r2SCAN+SOC predicts that orthorhombic ZrAu in No. 51 has a formation energy of -0.58 eV atom⁻¹. AM05 gives tetragonal MgBi2O6 in No. 136 (remark: doubtful: the k-points may have missed a band edge, or a crossing of bands) a calculated minimum direct band gap of 0.400 eV. Experiment gives it an optical gap of 1.8 eV (at an unstated temperature, on a degenerate n-type polycrystal). PET-OMat-S (machine-learned potential) predicts that cubic NaBaBi in No. 216 has a compression modulus of 20 GPa. rev-vdW-DF2 gives delafossite LaCuO2 (under biaxial strain of +2.4% in the (0001) plane, other dimensions fixed) a strain energy of 13.99 meV per atom and an average in-plane stress (σ_xx + σ_yy)/2 (tensile > 0) of 4.806 GPa. HSE06 predicts that CaPbC4N4S4 in C2 has a formation energy of -0.15 eV atom⁻¹. HSE06 predicts that tetragonal CdSn3Se4 in No. 123 (+1.5% shear deformation between [100] and [001]) has an average DOS within approximately ±0.2 eV of the Fermi level of 0.046 states/eV per atom, a strain energy of 0.340 meV per atom and a shear component of the stress tensor of 0.274 GPa. PET-MAD-S 1.6+D3(BJ) (machine-learned potential) gives tetragonal beryllia in No. 87 ((001) in-plane biaxial strain of +1.5%) a strain energy of 4.353 meV per atom and an average in-plane stress (σ_xx + σ_yy)/2 (tensile > 0) of 5.826 GPa. MS-PBEl gives Ta4W3 in I4/mmm an average DOS within approximately ±0.2 eV of the Fermi level of 0.854 states/eV per atom.